First-principles data

With HSE06+D3, we obtain for CrCs₂O₄ [Pnma, #62] a volume per atom of 20.6 A^3/atom. Experiment gives it a volume of 20.71 Å³/atom (diffraction).
Calculations on L12 LaPd₃ [Pm-3m, #221] with rVV10 yield a volume per atom of 19.5 A^3/atom. Measurements on LaPd3 (Pm-3m) find a volume of 18.89 Å³/atom (diffraction).
Calculations on OsO4 [C2/c] with revPBE+D3 yield a volume per atom of 16.9 A^3/atom. Measurements on OsO4 (C2) find a volume of 16.43 Å³/atom (diffraction).
With r2SCANh, we obtain for Si2ON2 [Cmc21] a volume per atom of 11.8 A^3/atom. Experimentally, it has a volume of 11.81 Å³/atom (diffraction).
With optB88-vdW, we obtain for pyrochlore O₇Sn₂Ta₂ a volume per atom of 13.9 A^3/atom. Experiment gives O7Sn2Ta2 (Fd-3m) a volume of 13.04 Å³/atom (diffraction).
With r2SCAN+D3, we obtain for 1T-S₂Sn a volume per atom of 23.0 A^3/atom.
With revPBE, we obtain for MgIn2S4 [Imma] a volume per atom of 23.4 A^3/atom. When MgIn2S4 (Fd-3m) is measured, the volume is 21.80 Å³/atom (diffraction).
Calculations on magnesite (MgCO3) [R-3c] with r2SCANh yield a volume per atom of 9.2 A^3/atom. As measured, MgCO3 (R-3c) has a volume of 9.31 Å³/atom (diffraction).